First-principles data

Within r2SCAN+rVV10, a (2-10)-oriented triclinic CaSi2B2O8 surface (space group P-1) is found to have a surface energy of 1.05 J/m².

Within r2SCAN, a (10-10)-oriented hexagonal Sn3Zr5Si surface (space group P63/mcm) is found to have an adsorption energy of whole CH4 in r2SCAN of -0.11 eV.

Within HSE06, cubic ScBi3O6 (space group Ia-3) is found to have a computed least direct gap of 3.28 eV.

Within r2SCAN, the (10-11) surface of Mo4N3 (space group P63/mmc) is found to have a surface energy of 2.48 J/m².

rhombohedral Cu3NaTe2 (space group R-3m) was studied in r2SCAN+rVV10, where its formation energy equals -0.28 eV per atom.

a (001)-oriented tetragonal In4GeS3 surface (space group I4/mmm) was studied in r2SCAN (remark: on the InS side of (001), next to In), where its barrier to splitting adsorbed H2O in r2SCAN equals 1.35 eV, its barrier to splitting gaseous H2O in r2SCAN equals 0.81 eV, its energy of H2O's fragments side by side in r2SCAN equals -0.47 eV and its transition-state energy for splitting H2O in r2SCAN equals 0.805 eV.

Within HSE06, monoclinic HgCu2SiTeS3 (space group Cm) is found to have a computed least direct gap of 1.28 eV and a computed band gap with spin-orbit coupling of 1.24 eV.

a (112)-oriented tetragonal BiInPd6 surface (space group P4/mmm) was studied in r2SCAN, where its adsorption energy of C by r2SCAN equals 2.803 eV, its adsorption energy of CH3 by r2SCAN equals 0.86 eV and its adsorption energy of C less that of CH3 by r2SCAN equals 1.94 eV.

Within r2SCAN, a neutral La vacancy in La3Ag4Al4 (space group Immm) is found to have a change of the net moment by a vacancy of 0.00 μB.

Within r2SCAN, a (010)-oriented monoclinic GaMnF5 surface (space group C2/c) is found to have a surface energy of 0.54 J/m².

Within LDA, tetragonal Al8Cr4Dy (space group I4/mmm) is found to have a volume of 14.6 Å³ per atom.

monoclinic V2AuSe4 (space group Cm) was studied in r2SCAN+rVV10, where its volume equals 19.9 Å³ per atom.

Within r2SCAN+rVV10, a (001)-oriented monoclinic Ta7S12 surface (space group C2/m) is found to have a work function of 6.04 eV.

Within r2SCAN, a (121)-oriented orthorhombic IrTiHf surface (space group Imma) is found to have a surface energy of 2.42 J/m².

Within r2SCAN, orthorhombic La2Se3O9 (space group Pnma) is found to have a volume of 15.4 Å³ per atom. When it is measured, the volume is 15.13 Å³/atom (300 K, diffraction).

Within r2SCAN, Y6IrO12 (space group R-3) is found to have a net magnetic moment of 0.00 μB per atom.